Calculated properties

DD-PBE0+SOC gives ZnTeO$_{4}$ in P2/c (+3.6% biaxial strain in (010), no Poisson relaxation) a theoretical bandgap energy of 3.05 eV. DFT-r2SCAN predicts that SnSSe in I4$_{1}$md has a theoretical bandgap energy of 0.98 eV. Experiment gives SnSSe (alloy, P-3m1) a band gap of 1.59 eV (nanostructure, diffuse reflectance). DFT-HSE06 predicts that tin selenide in P2$_{1}$/m has a theoretical bandgap energy of 0.93 eV. In experiments on SnSe (B29, Pnma), the band gap is 0.88 eV. TM predicts that SrRh$_{2}$B$_{2}$N in I4/mmm has a theoretical bandgap energy of 0.00 eV. vdW-DF2 predicts that niobium dioxide in R3m has a theoretical bandgap energy of 0.00 eV. When NbO2 (I41/a) is measured, the band gap is 0.88 eV. DFT-PBEsol predicts that Pb$_{3}$MgGeTe$_{5}$ in R3m has a theoretical bandgap energy of 0.52 eV. DFT-HSE06 gives tetragonal Li2RaPbSe4 in I-42m (on the lattice of Li2RaGeSe4) a theoretical bandgap energy of 1.64 eV. HSEsol gives Co$_{3}$In$_{2}$B$_{2}$ in Cmmm a theoretical bandgap energy of 0.00 eV.